First-principles data

crystal & symmetry & case & functional & remark & volume [Å³ per atom] & measured \\
\hline
ScRhSnAl$_4$ & P4/mmm, #123 & - & SevenNet-l3i5 (machine-learned potential) & - & 18 & - \\
NbHfB$_2$ & Amm2, #38 & - & r2SCAN & - & 12 & - \\
Rb3NbTe4 & I-43m & - & MACE-MPA-0 (machine-learned potential) & - & 45 & - \\
Pt$_2$Al$_3$ & P-3m1, #164 & - & CHGNet 0.3.0 (machine-learned potential) & - & 16 & - \\
Ir$_2$RhCo$_4$Ni & P4/mmm, #123 & - & MACE-MPA-0 (machine-learned potential) & - & 12 & - \\
Cr4Cd2CAs & P-3m1 & - & HISS & not the ground state; doubtful & 13 & - \\
ordered Zr$_{0.5}$Ti$_{3.5}$AuAg & I4mm, #107 & - & EAM (force field) & doubtful: it relaxed to a cell whose proportions differ from the given one's by over 8% & 18 & - \\
ZnSc$_2$O & R-3m, #166 & - & r2SCAN & - & 15 & - \\
MgYAu$_2$ & Amm2, #38 & - & r2SCAN & - & 22 & - \\
Mo$_2$PtS$_6$ & C2/m, #12 & under 6 GPa pressure & HSE06+D3(BJ) & - & 16 & - \\
CrBi$_4$Te$_7$ & C2/m, #12 & biaxially strained by +0.8% in the (010) plane & CHGNet 0.3.0 (machine-learned potential) & - & 33 & - \\
W$_2$MoS$_2$Se$_2$Te$_2$ & P3m1, #156 & biaxially strained by +1.5% in the (0001) plane & SevenNet-0+D3(BJ) (machine-learned potential) & - & 21 & - \\
KPuCO$_5$ & P6$_3$/mmc, #194 & - & PBEsol & - & 14 & volume = 13.78 Å³/atom (diffraction) \\
tetragonal strontium stannate & I4/mcm, #140 & under 3 GPa pressure & rigid-ion Morse (force field) & - & 13 & SrSnO3 (Pnma) at ambient pressure: volume = 13.13 Å³/atom (diffraction) \\
FeRhNi$_2$ & P4/mmm, #123 & - & r2SCAN & - & 12 & - \\
Mo3VSe4Te4 & Pm & - & r2SCAN+rVV10 & - & 23 & - \\
AgTeS$_2$ & Pmn2$_1$, #31 & biaxially strained by +2% in the (010) plane & r2SCAN & - & 26 & - \\
C$_8$H$_6$N$_2$O$_2$S$_4$ & P-1, #2 & under 1 GPa pressure & r2SCAN+D3(BJ) & doubtful: the cell isn't fully relaxed & 11 & C8H6N2O2S4 (P-1) at ambient pressure: volume = 12.81 Å³/atom (298 K, diffraction) \\
LiTiNO & Pmmn, #59 & - & r2SCAN & - & 9 & - \\
C12H8O4S4 & C2221 & - & r2SCAN+D3(BJ)-ATM & - & 11 & volume = 11.22 Å³/atom (293 K, diffraction) \\
Al$_5$N$_2$As$_3$ & R3m, #160 & - & r2SCAN & - & 17 & - \\
ordered Sc$_{0.25}$Al$_{0.75}$N & Amm2, #38 & C2 site ordering & r2SCAN & - & 11 & - \\
Mg$_2$CoAl & P6$_3$/mmc, #194 & - & TPSS & - & 17 & - \\
Lu$_2$AsO$_2$ & I4/mmm, #139 & - & PBEsol & - & 17 & - \\